MS2 predicts that lanthanum oxybromide (P4/nmm) has a cell length a of 4.118 Å and a unit-cell edge length c of 7.617 Å. In experiments on LaOBr (P4/nmm), a = 4.147, c = 7.376 Å (PbFCl type, X-ray diffraction).
PET-MAD (a learned potential that was trained on r2SCAN), at its own relaxed structure and not DFT's gives magnesite (magnesium carbonate) (R-3c) an enthalpy of formation of -2.21 eV per atom. In the lab, it shows a formation enthalpy of -266 kcal/mol (298 K).
DFT (PBEsol) predicts that rhombohedral TiF3 (R-3c) has a Ti spin magnetic moment m_s of 0.70 μ_B.
DFT (r2SCAN) gives stibnite antimony(III) sulfide (remark: the highest polar mode's) a TO phonon wavenumber at the Brillouin zone centre of 347 cm-1.
r2SCAN, corrected for spin-orbit coupling gives HfAu2 (I4/mmm) an enthalpy of formation of -0.63 eV per atom.
revPBE predicts that zinc-blende ZnS (F-43m) (remark: of the electrons alone, at long wavelengths) has a refractive index of 2.42 and a birefringence of 0.000. Experiment gives it a refractive index of 2.4 (β). Experiment gives ZnS (wurtzite, P63mc) a size of the birefringence of 0.004 (single crystal, at 1400 nm).
DFT (r2SCAN) gives skutterudite EuOs4Sb12 a longitudinal velocity of sound of 4.35 km s⁻¹, a transverse sound speed c_T of 2.41 km s⁻¹ and a characteristic Debye temperature Θ of 275 K. Experiment gives EuOs4Sb12 (Im-3) a Debye temperature of 304 K (filled skutterudite, single crystal, calorimetric, fitted together with an Einstein mode).
PBE+D3 gives rock-salt LaSb (Fm-3m) a cell length a of 6.466 Å. Measurements on LaSb (Fm-3m) find a = 6.47 Å (rock-salt).
HSE06+D3 predicts that tetragonal Na3SbS4 (P-421c) (remark: without LO-TO splitting) has a maximum zone-center phonon frequency (no LO-TO splitting) of 412 cm-1.
DFT (PBEsol) gives europium(III) tungstate (C2/c) an enthalpy of formation of -2.48 eV per atom.
r2SCAN0 predicts that B6Na3O13V (P212121) (on the r2SCAN structure) has a theoretical minimum direct band gap of 6.22 eV.
rVV10 predicts that BaCuSeF (P4/nmm) has an enthalpy of formation of -2.10 eV per atom.
vdW-DF3-opt2 gives m-lithium metazirconate a cell length a of 5.344 Å, a b-axis lattice constant of 9.047 Å, a unit-cell edge length c of 5.381 Å and a lattice angle β of 111.57 °. As measured, it has a = 5.427, b = 9.031, c = 5.423 Å (powder X-ray diffraction, on the paper's own axes).
BEEF-vdW predicts that Hf2SnC MAX phase (P63/mmc) has a cell volume per atom of 17.6 Å^3/atom.
RPBE gives tricobalt tetrasulfide (Fd-3m) a cell volume per atom of 15.1 Å^3/atom. In the lab, it shows a volume of 14.84 Å³/atom (diffraction).
PET-OMATPES (a learned potential that was trained on r2SCAN), at its own relaxed structure and not DFT's predicts that cubic disodium tungstate has a cell volume per atom of 13.4 Å^3/atom. In experiments on it, the volume is 13.59 Å³/atom (298 K, diffraction).
revPBE predicts that AuLa (Pnma) has a cell volume per atom of 28.6 Å^3/atom.
DFT (PBEsol) gives perovskite samarium chromite a cell volume per atom of 11.0 Å^3/atom. When SmCrO3 (Pm-3m) is measured, the volume is 11.50 Å³/atom (diffraction).
DFT (PBEsol) predicts that B10Ba2O17 (P-1) (remark: it relaxed far from the starting structure) has an enthalpy of formation of -2.65 eV per atom.
optB88-vdW predicts that high-temperature Ge3Ru2 has a cell length a of 5.783 Å and a unit-cell edge length c of 9.384 Å. As measured, it has a = 5.709 Å (tetragonal Ru2Si3 type, x-ray diffraction).
HSE06+D3 gives antifluorite magnesium germanide (remark: of the electrons alone, at long wavelengths) a refractive index of 3.57 and a birefringence of 0.000. Experimentally, it has a refractive index of 3.9 (at 550 nm, approximate value).
vdW-DF2 gives Ag5SbS4 (Cmc21) a cell length a of 7.987 Å, a b-axis lattice constant of 13.012 Å and a unit-cell edge length c of 9.711 Å. Experiment gives Ag5SbS4 (Cmc21) a = 7.873, b = 12.467, c = 8.583 Å (diffraction, on the paper's own axes).
BLYP predicts that cubic iron germanide has a magnetic moment per atom of 0.55 μB per atom. Measurements on it find a saturation moment per atom of 0.5 μB (cubic B20).
DFT (PBEsol) gives wurtzstannite copper cadmium germanium sulfide a cell length a of 7.639 Å, a b-axis lattice constant of 6.492 Å and a unit-cell edge length c of 6.250 Å. Experiment gives it a = 7.705 Å (powder X-ray diffraction, on the paper's own axes).
HSE06+D3 gives Ba3NiO9Sb2 (P63mc) (remark: in its own antiferromagnetic order) a magnetic moment per atom of 0.00 μB per atom.
DFT (PBEsol) predicts that scheelite-type strontium molybdate has a cell length a of 5.385 Å and a unit-cell edge length c of 11.907 Å. In experiments on it, a = 5.383 Å (powder X-ray diffraction).
GLLB-SC gives GeIn2Li2Se6 (Cc) (on the r2SCAN+rVV10 structure) a theoretical bandgap of 2.41 eV. Experiment gives it a band gap of 2.3 eV.
r2SCAN+D4 gives Tm2CdS4 (Fd-3m) a cell volume per atom of 24.3 Å^3/atom.
r2SCANh predicts that nickel(II) carbonate (R-3c) has a theoretical bandgap of 4.74 eV.
SCAN predicts that body-centered orthorhombic beryllium hydride has a cell length a of 4.089 Å, a b-axis lattice constant of 8.928 Å and a unit-cell edge length c of 7.610 Å. When BeH2 (Ibam) is measured, a = 4.16, b = 9.082, c = 7.707 Å (diffraction, on the paper's own axes).
revTPSS predicts that O11Pr2Te4 (C2/c) has a cell length a of 12.692 Å, a b-axis lattice constant of 5.252 Å, a unit-cell edge length c of 16.442 Å and a lattice angle β of 105.75 °.
r2SCAN+D3 predicts that cubic silicon pyrophosphate (Pa-3) (remark: the highest of several) has a Γ-point LO phonon wavenumber of 1353 cm-1.